Formula & Symmetry & System & Theory & Remark & Cell volume per atom [Å^3/atom] & measured \\
\hline
Sc$_{2}$Ge & P$\bar{3}$m1 & - & rVV10 & - & 25.1 & - \\
NaMnSe2 & I-4m2 & - & SCAN+rVV10 & - & 23.1 & - \\
TiNb$_{3}$Co$_{4}$Ni$_{2}$Al$_{2}$ & Cm & - & SG4 & - & 12.9 & - \\
Ba$_{3}$Sc$_{2}$ZrS$_{9}$ & P$\bar{3}$m1 & - & MACE-MPA-0 (machine-learned potential) & - & 25.6 & - \\
VTi$_{2}$SiC$_{4}$ & P3m1 & -1% uniaxial strain parallel to [11$\bar{2}$0] & HSE12s & - & 11.7 & - \\
Cd3Hg3S2Se4 & P3m1 & - & DFT (PBEsol) & - & 27.3 & - \\
Li$_{2}$MgZnH$_{6}$ & R3 & - & optB88-vdW & - & 9.1 & - \\
VW & Fd$\bar{3}$m & 2:2 superlattice & PET-OMAD-S (machine-learned potential) & - & 14.4 & - \\
Sr2AgP & R-3m & - & LAK & - & 34.5 & - \\
BaAgZn$_{2}$Ga & Imm2 & - & PET-OMAD-S (machine-learned potential) & - & 21.9 & - \\
La$_{2}$Pd$_{2}$SnAs & P$\bar{6}$m2 & at p = 2 GPa & r2SCAN meta-GGA & - & 23.8 & - \\
BaSrIn$_{2}$N$_{2}$ & Imma & - & r2SCAN meta-GGA & - & 22.4 & - \\
In$_{2}$GaAlAs$_{4}$ & Cm & - & HSE06 hybrid DFT & - & 25.5 & - \\
Ti$_{2}$NbSi$_{2}$ & P4/mbm & -1.5% uniaxial strain parallel to [110] & HSE06 hybrid DFT & - & 15.1 & - \\
Ta5Pd2 & I4/mmm & +1.6% biaxial strain in the (001) plane & r2SCAN meta-GGA & - & 17.3 & - \\
K$_{4}$SnGeSe$_{2}$Te$_{2}$ & Pm & - & DFT (PBEsol) & - & 36.6 & - \\
Hf$_{2}$GaSb$_{3}$ & P$\bar{4}$m2 & at p = 1.5 GPa & TPSS & - & 21.7 & - \\
NbV$_{2}$C$_{2}$ & R$\bar{3}$m & - & DFT-LDA & - & 10.7 & - \\
Sr$_{2}$Ru$_{4}$SiGe$_{3}$ & Amm2 & - & HISS & - & 18.8 & - \\
Hf3Pt3Ge2C & I-4m2 & - & rev-vdW-DF2 & - & 18.5 & - \\
YScIn$_{2}$N$_{4}$ & C2/m & (001) biaxial strain, ε = -1.2% & r2SCAN meta-GGA & - & 12.6 & - \\
RhNiZn$_{2}$ & P4/mmm & - & r2SCAN meta-GGA & - & 12.5 & - \\
IrIn2 & P4/mmm & - & SevenNet-l3i5 (machine-learned potential) & doubtful: it relaxed to a cell whose proportions differ from the given one's by over 8% & 21.7 & - \\
marcasite FeTe$_{2}$ & - & at p = 3 GPa & r2SCAN meta-GGA & - & 20.5 & FeTe2 (Pnnm) at ambient pressure: volume 21.44 Å³/atom (diffraction) \\
Ta$_{3}$Zr$_{3}$CN$_{2}$ & P3m1 & - & HSE12+SOC & - & 14.7 & - \\
LaNiSb2 & P4/nmm & +0.5% biaxial strain in the (110) plane & r2SCAN meta-GGA & - & 24.8 & - \\
Ir5Ru & P4/mmm & - & DFT (PBEsol) & - & 13.9 & - \\
HfSc$_{3}$Ga$_{4}$Sb$_{4}$ & I4mm & - & r2SCAN meta-GGA & - & 21.9 & - \\
Sc$_{4}$C$_{3}$ & I$\bar{4}$3d & - & DFT (PBEsol) & - & 13.0 & - \\
Na3SbS4 & I-43m & - & r²SCAN-L & - & 22.8 & Na3SbS4 (P-421c): volume 23.39 Å³/atom (diffraction) \\
Cs$_{6}$OTeS & P3m1 & - & MACE-MPA-0 (machine-learned potential) & - & 41.9 & - \\
Cd$_{3}$Hg$_{2}$SeTe$_{4}$ & R3m & - & HISS & - & 33.4 & - \\